DFT-HSE06 gives Ca2FePbO6 in I4/m (remark: not the ground state; doubtful: it includes the strain energy of another functional's geometry) an E_form of -1.74 eV/atom. DFT-r2SCAN predicts that WRuCoSi3 in Pmm2 has an E_form of -0.23 eV/atom. DFT-r2SCAN predicts that Ta5W4 in I4/mmm has an E_form of -0.08 eV/atom. RPA@r²SCAN gives Al2SiO in I-42d an E_form of -1.02 eV/atom. DFT-HSE06 predicts that Sn2ZnO2Cl2 in C2/m has an E_form of -1.26 eV/atom. DFT-HSE06 predicts that Cd2SnMgO4 in Imm2 (remark: doubtful: it includes the strain energy of another functional's geometry) has an E_form of -1.26 eV/atom. r²SCAN+D4 gives C20H13Br2As in P-1 (remark: doubtful: it includes the strain energy of another functional's geometry) an E_form of 0.01 eV/atom. LAK predicts that Ta2HfVC3 in Cm (remark: doubtful: it includes the strain energy of another functional's geometry) has an E_form of -0.70 eV/atom. SCAN predicts that MgCd2ZnTe4 in Pmm2 (remark: doubtful: it includes the strain energy of another functional's geometry) has an E_form of -0.60 eV/atom. SevenNet-l3i5 (machine-learned potential) predicts that RuNb3CrN5 in Imm2 has an E_form of -0.52 eV/atom. PET-OMat-S (machine-learned potential) gives Cd2Hg2SSe2Te in Amm2 an E_form of -0.35 eV/atom. vdW-DF gives Hg3ZnS2Se2 in P3m1 an E_form of -0.49 eV/atom. DFT-r2SCAN predicts that TiCo4Cu in F-43m (remark: doubtful) has an E_form of -0.09 eV/atom. rSCAN predicts that A15 Nb3Sn has an E_form of -0.22 eV/atom. In the lab, NbSn0.3333 (alloy, Pm-3n) shows a formation enthalpy of -21.59 kJ/mol (298 K, Knudsen effusion mass spectrometry at high temperature). DFT-r2SCAN gives AuPF6 in Fm-3m an E_form of -2.08 eV/atom. MACE-MPA-0 (machine-learned potential) predicts that PdCoSi4 in R-3m has an E_form of -0.33 eV/atom. DFT-PBEsol predicts that MgAlInSiO6 in R3 has an E_form of -2.60 eV/atom. PET-OMat-S (machine-learned potential) gives NiCuAl2 in Cmme an E_form of -0.39 eV/atom. SCAN+rVV10 predicts that Na3TaO4 in I-42m (remark: doubtful: it includes the strain energy of another functional's geometry) has an E_form of -2.48 eV/atom. DFT-r2SCAN gives Cd6SnS3Se4 in Cm (remark: doubtful: it includes the strain energy of another functional's geometry) an E_form of -0.63 eV/atom. DFT-PBEsol predicts that Ba3As2Bi in P-62m has an E_form of -0.98 eV/atom. r²SCAN+D3(BJ) predicts that TiW3S4Se4 in P3m1 has an E_form of -0.91 eV/atom. DFT (LDA) predicts that Ga5N4Sb in R3m (remark: doubtful: it includes the strain energy of another functional's geometry) has an E_form of -0.65 eV/atom. DFT-HSE06 gives TaNbN2 in Pmm2 (Pmm2 site ordering, fraction of unlike pairs = 25%) (remark: doubtful: it includes the strain energy of another functional's geometry) an E_form of -1.34 eV/atom. PET-OMAD-S (machine-learned potential) gives LaAg5S4 in C2/m an E_form of -0.52 eV/atom. DFT-HSE06 gives BiTlSeTe in P-6m2 an E_form of -0.40 eV/atom. PET-MAD-S 1.6+D3(BJ) (machine-learned potential) predicts that Sc2In2Sb3F3 in C2 has an E_form of -1.70 eV/atom. SOGGA11 gives CsHg2P in I41/amd (remark: doubtful: it includes the strain energy of another functional's geometry) an E_form of 0.05 eV/atom. DFT (LDA) predicts that Pb4N2HCl in R-3m (remark: doubtful: it includes the strain energy of another functional's geometry) has an E_form of 0.09 eV/atom. DFT-r2SCAN gives Y5NiSe4 in I4/m an E_form of -1.73 eV/atom. r²SCAN+D3(BJ) gives C14H12F4I2N2 in P21/c an E_form of -0.31 eV/atom. PET-OMat-S (machine-learned potential) predicts that AuPd2In2 in I4mm has an E_form of -0.25 eV/atom.